- ScNbAs2 (space group P-6m2, no. 187): r2SCAN meta-GGA (remark: doubtful: it includes the strain energy of another functional's geometry) heat of formation -1.07 eV/atom
- Pb3GeSSe2Te, sheet, +1.5% uniaxial strain along a shortest lattice vector, other dimensions held: DFT (PBE) (remark: doubtful) longest Pb bond length in the first coordination shell 3.213 Å
- rubidium iron molybdate (space group P-3m1, no. 164): PBE+U volume 18.6 Å3/atom
- Zr4AlC3 (space group P63/mmc, no. 194): MACE-MPA-0 (machine-learned potential) wavenumber of the lowest-lying optical phonon at the Brillouin zone centre (negative if imaginary) 48.88 1/cm
- Y2MoN2O2 (space group P-6m2, no. 187): RPBE net magnetization 0.12 μB/atom
- tetragonal tungsten disilicide (space group I4/mmm, no. 139), +2% uniaxial strain parallel to [001]: PET-OMat-S (machine-learned potential) wavenumber of the lowest-lying optical phonon at the Brillouin zone centre (negative if imaginary) 254.0 1/cm
- Sc2Ge2Se5 (space group P-3m1, no. 164): r2SCAN+rVV10 hole effective mass m_h* harmonically averaged over directions 0.487 m_e
- Sb2TaNbS8, 2D sheet, isotropic in-plane strain of +0.5%: DFT (PBE) average nearest-neighbour interatomic distance 2.503 Å, vertical height h between the lowest and highest atoms 2.882 Å, minimum first-shell distance around Ta 2.447 Å, longest Ta bond length in the first coordination shell 2.504 Å
- AlH3 (space group R-3c), -2.4% biaxial strain in the (0001) plane: r2SCAN meta-GGA volume 7.9 Å3/atom; vs lab value: unstrained AlH3 (Pnnm): volume = 9.52 Å³/atom (293 K, diffraction)
- Cd2HgZn3S6 (space group P3m1, no. 156): HSE06@PBE calculated lowest direct band-gap energy E_dir 1.783 eV
- Sn2CGe (space group R3m, no. 160): PET-MAD-S 1.6 (machine-learned potential) C44 30.67 GPa
- AgAuSn6Bi2 (space group P2): r2SCAN meta-GGA volume 26.9 Å3/atom
- CrPCl (space group P3m1, no. 156), constrained to the CrAsCl lattice: r2SCAN+rVV10 calculated bandgap 0.43 eV
- Ga2AlSb3 (space group P63mc, no. 186): HSE06@PBE calculated lowest direct band-gap energy E_dir 0.878 eV
- rocksalt titanium nitride, +1.5% isotropic strain within the (110) plane: DFT (PBE) density of states within about 0.2 eV of the Fermi energy 0.435 states/eV per atom, mean magnitude of the group velocity on the Fermi surface 6.824 10⁵ m/s, elastic strain energy 7.709 meV/atom, average in-plane stress (tensile positive) 8.246 GPa
- Al8As7Sb (space group Pm, no. 6), +1% isotropic strain within the (001) plane: DFT (PBEsol) wavenumber of the lowest-lying optical phonon at the Brillouin zone centre (negative if imaginary) 53.62 1/cm